Calculated properties

| Crystal | Space group | System | observed | Method | Remark | Result |
|---|---|---|---|---|---|---|
| SnCuO₂ | P4mm | - | - | PBE+D3(BJ) | - | lattice constant a 3.830 Å; lattice constant c 4.241 Å; density 5.718 g/cm³; mean distance to the nearest neighbour 2.025 Å; mean spacing of the layers 4.241 Å |
| NbS | P6̄m2 | (112̄0) face, 9.8 Å thick film | - | r²SCAN | - | density of states within about 0.2 eV of the Fermi level 0.710 states/eV per atom |
| AlInPSb | R3m | - | - | PBE | - | density of states within about 0.4 eV of the Fermi level 0.113 states/eV per atom |
| Al₄PtCo₂Ru | Cmmm | -1.5% biaxial strain in the (001) plane, {100} in the parent tetragonal cell | - | LDA | - | density of states within about 0.4 eV of the Fermi level 0.340 states/eV per atom |
| KO₃Cl phase II | R3m | (112̄0) face, 14.3 Å thick film | - | r2SCAN+D3(BJ) | - | surface energy 0.27 J/m2 |
| CrGaS2Br2 | Pmm2 | sheet, 1 layer | - | rev-vdW-DF2 | - | net moment 0.50 μB/atom |
| GaInSb₂ | P3m1 | (112̄0) face, 4.5 Å thick film | - | PBE+D3 | doubtful: it includes the strain energy of another functional's geometry | surface energy 0.41 J/m2 |
| NaCl-type YSb | - | (001) face, 9.3 Å thick film | - | PBE | - | work function 3.85 eV |
| BAlNP | R3m | (11-20) surface, 9.5 Å film | - | SCAN | - | ionization energy 5.25 eV |
| InS | Pnnm | S-site As, dopant: As, 6.25% | - | PBE | - | lattice constant b 10.51 Å; lattice constant c 4.004 Å; mean distance from the doped site to its 3 nearest neighbours 2.687 Å; change in volume per atom 3.349 % |
| wurtzite HgSe | - | (101̄0) face, 3.8 Å thick film | - | PBEsol | - | mean distance to the nearest neighbour 2.584 Å; distance between the film's outermost nuclei 1.916 Å; shortest distance between two atoms 2.584 Å |
| AlRu | P4/mmm | neutral Ru vacancy, biaxially strained by -2.4% in the (001) plane, supercell of 32 atoms, aluminum-rich | - | AM05 | doubtful: it includes the strain energy of another functional's geometry | defect formation energy 0.51 eV |
| zinc-blende MgSe | F4̄3m | - | band gap = 4.0 eV (zincblende) | PBEsol | - | computed smallest direct gap 2.519 eV |
| alpha-Sn | - | (001) face, 4.9 Å thick hydrogen-passivated film | - | LDA | - | electron affinity 3.75 eV |
| Heusler FeCo2Ge | Fm-3m | neutral Ge vacancy, 32-atom cell, from the pure elements | - | SCAN | doubtful: it includes the strain energy of another functional's geometry | defect formation energy 2.74 eV |
| beta-Si3N4 | P63/m | - | volume = 10.40 Å³/atom (295 K, diffraction) | PET-MAD-S 1.6 (machine-learned potential) | - | volume 10.4 Å³/atom |
| NiCoHfSi₂ | C2/m | - | - | WC | - | density of states within about 0.2 eV of the Fermi level 0.671 states/eV per atom |
| TiSSe | P3m1 | sheet, 3 layers | - | LDA | doubtful | work function 5.70 eV |
| Ni₂Fe₃ | I4/mmm | (110) face, 5.3 Å thick film | - | PBE | - | mean distance to the nearest neighbour 2.473 Å; distance between the film's outermost nuclei 3.522 Å; shortest distance between two atoms 2.467 Å |
| SnGeSi6 | Amm2 | - | - | PBEsol | - | energy of mixing from GeSi3 and SnSi3 in the Cmcm structure -4.786 meV/atom |
| Mo₃W | Immm | Mo-site Ta (next to 6 Mo and 2 W), dopant: Ta, 3.7% | - | PBEsol | - | lattice constant a 3.140 Å; lattice constant b 4.444 Å; lattice constant c 8.886 Å; mean distance from the doped site to its 8 nearest neighbours 2.740 Å; change in volume per atom 0.368 % |
| TaN | P6₃/mmc | (101̄0) face, 5.0 Å thick film | TaN (phase not stated): work function = 4.3 eV (film, approximate, gate metal) | PBE | - | work function 4.48 eV |
| BiSbSe₂Te | - | 2D slab | - | LDA | - | ionization energy 5.87 eV |
| SnGeS₂ | Pmc2₁ | - | - | LDA | - | computed band gap 0.84 eV |
| L10 PtPd | - | - | - | PBEsol | - | resistivity times mean free path, ρλ (along c) 4.512 10⁻¹⁶ Ω m² |
| InTe | P6₃/mmc | - | InTe (I4/mcm): formation enthalpy = -17.2 kcal/mol (298 K) | r2SCAN+rVV10 | - | energy of formation -0.44 eV/atom |
| MoWSi4 | Cmmm | (100) surface, 4.5 Å film | - | PBEsol | - | density of states within about 0.2 eV of the Fermi level 0.732 states/eV per atom |
| Sb₂SeTe₂ | P1 | Te-site As (site 2 of 4), 1 in every 12 substituted | - | PBE+D3(BJ) | - | substitution energy 0.57 eV |
| AlGaIn₂O₆ | R3 | - | - | PBE | - | lattice constant a 5.265 Å; lattice constant c 13.80 Å; density 6.353 g/cm³; mean distance to the nearest neighbour 1.976 Å; mean distance from In to its 6 nearest neighbours 2.209 Å |
| R8 Si | - | - | - | PBEsol | - | lattice constant a 9.380 Å; lattice constant c 5.610 Å |
| Nb2V2CN3 | Imm2 | neutral Nb-on-V antisite, 32-atom cell, from the pure elements | - | PBE | doubtful: it includes the strain energy of another functional's geometry | defect formation energy 0.18 eV |
| CoRuSi₂ | P2₁ | (100) face, 9.1 Å thick film | - | PBEsol | - | mean distance to the nearest neighbour 2.301 Å; distance between the film's outermost nuclei 7.938 Å; shortest distance between two atoms 2.282 Å |